Simulation summary

hybrid DFT (HSE06) predicts that rhombohedral TaNaS3 [R3c] has a calculated smallest direct gap of 1.422 eV.
DFT (PBEsol) gives hexagonal SiO2 [P6222] (under biaxial strain of +1% in the (0001) plane, other dimensions fixed) a calculated smallest direct gap of 5.660 eV. In experiments on unstrained SiO2 (P42/mnm), the optical gap is 8.75 eV (single crystal, 290 K, optical absorption threshold).
DFT (PBE) gives monoclinic TiSi2O6 [C2] (biaxial ε_∥ = +1.5%, (001) plane) a calculated smallest direct gap of 4.141 eV.
GW (G₀W₀@LDA) gives ReO3-type WO3 (biaxial ε_∥ = +1%, (110) plane) a calculated smallest direct gap of 2.282 eV. Experiment gives unstrained WO3 (P21/c) a smallest direct gap of 3.5 eV (direct optical gap, photoelectrochemical).
DFT (PBEsol) gives Li2TaNbO6 [R-3] (at 2 GPa) a calculated smallest direct gap of 2.997 eV.
GW (G₀W₀@PBE) gives tetragonal ZrHfSe4 [P-4m2] a calculated smallest direct gap of 0.853 eV.
HSE06@PBE predicts that a sheet of MgGeBr6 has a calculated smallest direct gap of 2.765 eV.
r²SCAN+D3(BJ) gives ScSbSeTe2 [P21/m] (-1.5% biaxial strain in the (001) plane) a calculated smallest direct gap of 1.118 eV.
PBE+SOC predicts that orthorhombic TiBaO3 [Amm2] has a calculated smallest direct gap of 2.725 eV. When TiBaO3 (P4mm) is measured, the smallest direct gap is 3.05 eV (298 K, optical absorption).
GW (G₀W₀@PBE) predicts that wurtzite SiGe [P63mc] has a calculated smallest direct gap of 1.055 eV.
DFT (PBE) predicts that tetragonal Pb5STe4 [I4/mmm] (biaxial ε_∥ = +1.5%, (001) plane) has a calculated smallest direct gap of 0.580 eV.
HSE06@PBE predicts that α-AlF3 [R-3c] has a calculated smallest direct gap of 10.28 eV. When it is measured, the band gap is 11.0 eV (approximate value).
HSE03 predicts that tetragonal MgGeO2 [P4/nmm] has a calculated smallest direct gap of 1.883 eV.
DFT (PBEsol) gives In3GaO6 [R3] (+0.75% biaxial strain in the (0001) plane) a calculated smallest direct gap of 1.442 eV.
LDA (VWN) predicts that trigonal Sc2Ge2Te5 [P-3m1] has a calculated smallest direct gap of 0.800 eV.
WC predicts that rhombohedral InGaO3 [R3c] has a calculated smallest direct gap of 1.738 eV. When InGaO3 (β-Ga2O3 type, C2/m) is measured, the band gap is 3.3 eV (approximate).
PBE0@PBE predicts that gamma-Sn3N4 has a calculated smallest direct gap of 1.867 eV. Experiment gives Sn3N4 (Fd-3m) a band gap of 1.55 eV (γ, spinel).
DFT (PBEsol) gives rutile MgF2 [P42/mnm] a calculated smallest direct gap of 6.873 eV. In the lab, it shows a band gap of 12.4 eV (reflectance).
DFT (PBEsol) gives BiInS2Te [Imm2] a calculated smallest direct gap of 1.120 eV.
PBE0@PBE gives a two-dimensional crystal of BiSbSe2Te a calculated smallest direct gap of 2.229 eV.
DFT (r2SCAN) gives cubic YNaCs2Cl6 [Fm-3m] a calculated smallest direct gap of 5.684 eV.
PBE0 gives rhombohedral Ge2Bi2Te5 [R3m] a calculated smallest direct gap of 0.897 eV.
HSE06@PBE gives AlB2N3 [Cmc21] (at 8 GPa) a calculated smallest direct gap of 6.116 eV.
PBE+D3(BJ) predicts that tetragonal Al3PAs2 [I-4m2] (+2.25% uniaxial deformation along [100]) has a calculated smallest direct gap of 1.738 eV.
hybrid DFT (HSE06) predicts that tetragonal ScMgSe2I [I-4m2] has a calculated smallest direct gap of 2.772 eV.
HSE06@PBE gives orthorhombic Al2Ga2CdMgO8 [Imm2] (ε = +2% along [100], all other strain components zero) a calculated smallest direct gap of 4.338 eV.
hybrid DFT (HSE06) predicts that LiLaTi2O6 [I-42m] has a calculated smallest direct gap of 3.520 eV.
DFT (PBEsol) gives orthorhombic SiC2O6 [C222] a calculated smallest direct gap of 6.585 eV.
DFT (PBEsol) gives LiAgCSe3 [Cc] (at 6 GPa) a calculated smallest direct gap of 1.203 eV.
DFT (PBEsol) predicts that Ta3VO10 [P4mm] has a calculated smallest direct gap of 0.188 eV.
HSEsol gives monoclinic Ge2Sb2Se5 [Cm] (biaxial ε_∥ = -0.8%, (010) plane) a calculated smallest direct gap of 0.348 eV.
PBE+rVV10L predicts that monoclinic As2S3 [C2/m] (in the As2Se3 lattice) has a calculated smallest direct gap of 0.789 eV. Measurements on unstrained As2S3 (phase not stated) find a smallest direct gap of 2.8 eV (single crystal, absorption).